## Ti2Ge(10-10) slab [P-62m, hexagonal], 6.0 Å film
DFT (r2SCAN) results
vacuum work function: 4.07 eV

## Mg6SnO8 [Fm-3m], Au substituting for Mg, 1 in 24
hybrid DFT (HSE06) results
lattice constant a: 8.584 Å
mean dopant–neighbour distance over the 6 closest atoms: 2.284 Å
change in average atomic volume: 1.819 %

## orthorhombic LaTiO3 [Pnma]
PBEsol+DMFT results
maximum long-time d-shell magnetic moment in the paramagnetic phase: 0.430 Bohr magnetons
max. instantaneous d moment: 1.349 Bohr magnetons

## rutile GeO2 [P42/mnm], Nb substituting for Ge, 1 in 8
PBEsol+DMFT results
maximum long-time d-shell magnetic moment in the paramagnetic phase: 0.909 Bohr magnetons
max. instantaneous d moment: 1.491 Bohr magnetons

## Al2Ge2O7 [P21/c]
MACE-MPA-0 (machine-learned potential) results
formation enthalpy: -2.39 eV atom⁻¹

## Zn3BeS2Se2 [R3m, rhombohedral]
SevenNet-0 (machine-learned potential) results
modulus of rigidity (Hill average): 29.49 GPa
polycrystalline Young's modulus (Hill): 77.31 GPa
C11: 112.7 GPa
C12: 47.70 GPa
C13: 42.35 GPa
C33: 123.4 GPa

## PtSnHfSe6 [Cm, monoclinic]
rVV10 results
atomic volume: 25.0 Å³/atom

## GaVO4 [Cmcm], Sn substituting for Ga, 1 in 6
DFT (r2SCAN) results
substitution energy: 1.86 eV

## PdIrLaSb2 [Cmme, orthorhombic], Pb_Sb center (4-fold site), 1 in 12
DFT (PBEsol) results
substitution energy: 1.19 eV

## Ca3Pt2In3 [P-62m], (10-10) surface, 19.1 Å film
DFT (r2SCAN) results
remark: doubtful
DOS near E_F (about ±0.2 eV): 0.536 states/eV per atom

## Al3GaSc4N8 [Cm, monoclinic], Si_N center (site 6 of 8), 1 in 24
hybrid DFT (HSE06) results
calculated largest E_g near the Fermi energy: 0.833 eV
calculated energy separation between the highest filled and lowest empty states: 0.833 eV
cell spin magnetic moment: 1 Bohr magnetons
largest local spin magnetic moment μ_spin: 0.065 Bohr magnetons

## TaLaN2O [Fmmm, orthorhombic]
DFT (r2SCAN) results
calculated energy gap: 1.00 eV
experiment: TaLaN2O (monoclinic perovskite, C2/m): band gap 1.95 eV (powder, UV-vis diffuse reflectance)